Calculated properties

crystal, space group, system, theory, remark, result, measured
TaS4, P4/mcc, -, PET-OMAD-S (machine-learned potential), -, volume 18 Å³ per atom, -
CdGeAs2, Aem2, -, r²SCAN, -, volume 26 Å³ per atom, -
Ga2Cu, P4/mmm, -, AM05, -, theoretical band gap 0.0 eV, -
Sc5InN6, Cmmm, -1% biaxial strain in the (100) plane, r²SCAN, -, "energy relative to the unstrained cell 3.483 meV/atom; mean in-plane stress, positive in tension -4.549 GPa", -
SnInLiO4, Pmc21, -, SevenNet-l3i5 (machine-learned potential), -, bulk modulus 100 GPa, -
ordered Hf0.5Zr0.5Se2, -, two-dimensional crystal, optB88-vdW, without LO-TO splitting, top optical phonon 245 cm⁻¹, -
V4Mn3CaO12, Cm, -, PBE+U, -, largest spin moment on one atom 4.530 μB, -
ordered Sn0.5Si0.5O2, Cmmm, +0.8% (001) biaxial strain, HSE, -, theoretical band gap 3.6 eV, -
RuSrO3, Cmcm, -, GGA-PBEsol, -, energy of formation -1.9 eV per atom, -
cubic SrTiO3, Pm-3m, "-4.5% uniaxial strain along [111], other dimensions held", HSE, -, theoretical band gap 3.2 eV, unstrained SrTiO3 (Pm-3m): band gap = 3.2 eV (298 K)
CdF2, -, "two-dimensional crystal, biaxially strained in plane by +1%", WC, doubtful, hole mass (harmonic mean over directions) 1.991 m_e, -
Co3PtGeS2, R-3m, -, RPBE, doubtful: it includes the strain energy of another functional's geometry, energy of formation 0.1 eV per atom, -
Sn2Ag3Ni3, P4mm, pressurized to 10 GPa, rev-vdW-DF2, -, density of states within about 0.2 eV of the Fermi level 0.432 states/eV per atom, -
B7N6P, I-4m2, +0.75% biaxial strain in the (001) plane, GGA-PBEsol, -, volume 7 Å³ per atom, -
AgCu3Br4, P-43m, -, GFN1-xTB (tight binding), -, mean electron mass 0.43 electron masses, -
ordered NiPdGe0.5Si1.5, Pm, -, GGA-PBEsol, -, volume 14 Å³ per atom, -
2H-ZnS, -, -, HSE06@PBE, -, theoretical band gap 3.5 eV, "band gap = 3.91 eV (2H, 2 K, gap at Gamma)"
Al3CuAg, P3m1, -, PET-OMat-S (machine-learned potential), -, volume 17 Å³ per atom, -
ordered Si0.125Ge0.875, Pmm2, -, GGA-PBE, -, volume 23 Å³ per atom, -
ZrHf2S4Se2, -, "two-dimensional crystal, ε = +3.2% along the shortest lattice translation, zero transverse strain", GGA-PBEsol, -, "energy relative to the unstrained cell 9.006 meV/atom; uniaxial stress, positive in tension 2.294 N/m", -
PtMn3O, P-4m2, -, r²SCAN, -, lattice constant a 3.989 Å; lattice constant c 4.228 Å; density 9.279 g/cm³; mean distance to the nearest neighbour 2.186 Å; shortest distance from Mn to its first shell of neighbours 1.998 Å; longest distance from Mn to its first shell of neighbours 2.114 Å, -
TlSr2AsI2, P-6m2, +1.5% (0001) biaxial strain, PET-MAD-S 1.6 (machine-learned potential), -, volume 39 Å³ per atom, -
CdCl2, R-3m, -1% uniaxial strain along [11-20], HSE06@PBE, -, theoretical band gap 4.7 eV, "unstrained CdCl2 (R-3m): band gap = 6.4 eV (single crystal, near-normal-incidence reflectance)"
Ru3CoSi8, Pmmm, -, GGA-PBE, -, energy of formation -0.3 eV per atom, -